First-principles data

r²SCAN predicts that MoPt in Pmma (+0.75% biaxial strain in the (010) plane) has a computed band gap of 0.00 eV.
GLLB-SC predicts that Al1 B1 P2 in P4̄m2 (uniaxial strain ∥ [100]: -1%) has a computed band gap of 1.01 eV.
GW (G0W0@PBE) gives Bi2 I1 O4 Y1 in P4/mmm (remark: doubtful: the step to a band edge, which was taken from another method's bands, may not hold here) a computed band gap of 2.48 eV.
LDA (VWN) predicts that ordered Mg₀.₅Zn₀.₅O in P4/mmm has a computed band gap of 1.61 eV. As measured, Mg0.5Zn0.5O (alloy) has a band gap of 4.5 eV (film, metastable solid solution).
LDA gives Bi1 Ca1 N1 Sr2 in P4/mmm a computed band gap of 0.00 eV.
r²SCAN gives ordered Mg₀.₅Hg₀.₅S in P4̄m2 ((001) plane strained biaxially by +2%) a computed band gap of 1.50 eV.
GW (G0W0@PBEsol) gives cubic BAs in F-43m (+2.25% biaxial strain in the (001) plane) a computed band gap of 1.28 eV. In experiments on unstrained BAs (cubic (zinc blende), F-43m), the band gap is 1.82 eV (single crystal, 300 K, UV-visible absorption).
MS2 gives KYS2 in R-3m a computed band gap of 2.72 eV. When KYS2 (R-3m) is measured, the band gap is 4.01 eV (doped, band edge in photoluminescence excitation).